| compound | space group | functional | remark | E_form [eV atom⁻¹] | observed |
|---|---|---|---|---|---|
| SnLi2STe2 | No. 156 | GGA-PBEsol | - | -0.58 | - |
| ZrY2O5 | No. 63 | r2SCAN+D3(BJ) | doubtful: it includes the strain energy of another functional's geometry | -3.76 | - |
| Zn2AuPtSr2Si4 | No. 21 | r2SCAN+rVV10+SOC | - | -0.58 | - |
| TaCs3Te2Po2 | No. 42 | HSE06 hybrid DFT | - | -0.84 | - |
| Cr2Te3Se | P21 | GGA-PBEsol | - | -0.16 | - |
| CuAlS2 (copper aluminum disulfide) | No. 5 | DFT-LDA | doubtful: it includes the strain energy of another functional's geometry | -0.75 | - |
| ordered In0.6Al0.4P0.8Sb0.2 | No. 160 | GGA-PBEsol | - | -0.23 | - |
| SnInBr3 | No. 12 | r2SCAN+SOC | - | -0.89 | - |
| L12 InPt3 | - | SG4 | - | -0.38 | - |
| ordered In0.25Ga0.5Al0.25Sb0.5As0.5 | No. 38 | DFT-LDA | - | -0.19 | - |
| LaYSb2B2N2 | P4mm | revTPSS | - | -0.43 | - |
| ZnLiCu2La4Si4 | No. 44 | DFT-LDA | doubtful: it includes the strain energy of another functional's geometry | -0.56 | - |
| TaZnGaMg | I-4m2 | PBEsol+SOC | doubtful: it includes the strain energy of another functional's geometry | 0.11 | - |
| NiRuMo2 | No. 65 | MACE-MPA-0 (machine-learned potential) | - | 0.04 | - |
| SnSe2 (tin diselenide) | No. 166 | PET-OMat-S (machine-learned potential) | doubtful: it includes the strain energy of another functional's geometry | -0.34 | SnSe2 (P-3m1): formation enthalpy -120 kJ/mol (298 K, thermochemical tables) |
| RuMo | No. 59 | GGA-PBEsol | - | 0.11 | - |
| MoV | No. 65 | GGA-PBEsol | - | -0.10 | - |
| Ba3BrCl5 | No. 38 | PET-OMat-S (machine-learned potential) | - | -2.65 | - |
| SnMgP2O8 | No. 12 | DFT-LDA | doubtful: it includes the strain energy of another functional's geometry | -2.61 | - |
| CeTeH | P63/mmc | DFT-LDA | - | -1.12 | - |
| TlNaSeTe | No. 24 | r2SCAN meta-GGA | - | -0.60 | - |
| MgAcSnBr | R-3m | vdW-DF2 | - | -1.13 | - |
| ZrTaCN | No. 186 | r2SCAN+SOC | - | -1.19 | - |
| Cu3Cd | Pm-3m | RPA@r2SCAN | - | 0.01 | - |
| V2Ta5 | No. 166 | HSE06 hybrid DFT | - | 0.03 | - |
| CdIn2PbO6 | R-3 | r2SCAN meta-GGA | - | -1.39 | - |
| W2VNb | No. 65 | HSE06 hybrid DFT | - | -0.07 | - |
| ordered InP0.8Sb0.2 | No. 82 | r2SCAN+D4 | - | -0.32 | - |
| AgAlSiTe4 | I-4 | r2SCAN+rVV10 | - | -0.27 | - |
| OsCuLa2Si6 | No. 38 | DFT-LDA | doubtful: it includes the strain energy of another functional's geometry | -0.59 | - |
| AuAgS2 | No. 12 | vdW-DF3-opt1 | - | -0.14 | - |
| Sn2HfS3Se3 | No. 146 | HSE06+D3(BJ) | - | -0.86 | - |